DFT results

## ordered Bi$_{2}$Te$_{2.5}$S$_{0.5}$ (Cm, no. 8)
HSE06+D3 results
remark: without spin-orbit coupling
calculated bandgap: 0.63 eV

## Ag3 Sn1 Te3 (P2$_{1}$/c, no. 14)
HSEsol results
calculated bandgap: 0.91 eV

## cubic lanthanum aluminium oxide (Pm$\bar{3}$m, no. 221)
r2SCANh results
calculated bandgap: 4.79 eV
measured: LaAlO3 (perovskite, R-3c): band gap 5.6 eV

## strontium magnesium tantalate (P$\bar{3}$m1, no. 164)
DD-r2SCANH with spin-orbit coupling results
calculated bandgap: 5.85 eV

## B2 Co1 O6 Sr2 (C2/m, no. 12)
HSE results
calculated bandgap: 4.57 eV
measured: band gap 3.5 eV (powder, UV-vis diffuse reflectance)

## Mn1 S4 Y2 (Cmc2$_{1}$, no. 36)
HSE results
calculated bandgap: 2.11 eV

## NbBO4 (I41/amd)
HSE results
calculated bandgap: 4.24 eV

## Ag2 Be1 Si1 Te4 (I$\bar{4}$, no. 82)
DD-r2SCANH with spin-orbit coupling results
calculated bandgap: 1.62 eV

## barium zinc oxide (P3$_{1}$21, no. 152)
HSEsol results
calculated bandgap: 4.00 eV

## Co3InSn2 (P6/mmm)
GGA-PBEsol results
calculated bandgap: 0.00 eV

## B2 Hf1 Ta1 (Amm2, no. 38)
r²SCAN results
calculated bandgap: 0.00 eV

## Bi1 Rh1 Sr1 (P2$_{1}$/c, no. 14)
r2SCAN+rVV10 results
calculated bandgap: 0.00 eV

## Ca1 Cd2 S1 Se2 (Cmc2$_{1}$, no. 36)
DD-r2SCANH with spin-orbit coupling results
calculated bandgap: 3.19 eV

## In1 Sb1 Se1 (P$\bar{3}$m1, no. 164)
HSE results
calculated bandgap: 0.43 eV

## Ti3GeO8 (C222)
DD-RSH-CAM with spin-orbit coupling results
calculated bandgap: 5.08 eV

## strontium disilicide (P4$_{3}$32, no. 212)
r²SCAN results
calculated bandgap: 0.00 eV
measured: band gap 0.04 eV (SrSi2 type, thermal gap from carrier density at 180-300 K, Hall carrier density)

## Cr1 F7 Mg1 Sr1 (P2$_{1}$/c, no. 14)
r2SCAN+U results
calculated bandgap: 4.16 eV

## As3 Ba3 O1 Ta1 (Pnma, no. 62)
HSE results
calculated bandgap: 1.64 eV

## Ba1 O3 (Aea2, no. 41)
r2SCAN+rVV10 results
calculated bandgap: 3.04 eV

## O4 Ti1 V2 (P$\bar{1}$, no. 2)
r2SCAN+U results
calculated bandgap: 0.66 eV

## ScZrGe4 (Amm2)
r²SCAN results
calculated bandgap: 0.00 eV

## AgCdGaTe3 (Cc)
r²SCAN results
calculated bandgap: 0.63 eV

## magnesium tellurite molybdate (P2$_{1}$2$_{1}$2, no. 18)
HSE results
calculated bandgap: 4.18 eV

## Cu2 Se4 Si1 Sr1 (I222, no. 23)
HSE results
calculated bandgap: 1.45 eV

## barium magnesium tantalum oxide (P$\bar{3}$m1, no. 164)
HSE results
calculated bandgap: 4.93 eV

## strontium yttrium tantalate (P2$_{1}$/c, no. 14)
HSE results
calculated bandgap: 5.50 eV
measured: band gap 4.7 eV (powder, diffuse reflectance)

## Ra4OF6 (P42/nmc)
DD-RSH-CAM with spin-orbit coupling results
calculated bandgap: 6.62 eV

## ordered Mg$_{0.5}$Zn$_{0.5}$S (Pna2$_{1}$, no. 33)
HSE results
calculated bandgap: 4.03 eV

## strontium tellurate (Pbcn, no. 60)
G0W0 with spin-orbit coupling results
calculated bandgap: 5.43 eV

## ordered ZnTe$_{0.8}$Se$_{0.2}$ (P3m1, no. 156)
G0W0 with spin-orbit coupling results
calculated bandgap: 1.47 eV

## alpha-zinc metaphosphate
r2SCANh results
calculated bandgap: 6.83 eV

## CuGaI4 (P-42c)
DD-r2SCANH with spin-orbit coupling results
calculated bandgap: 3.06 eV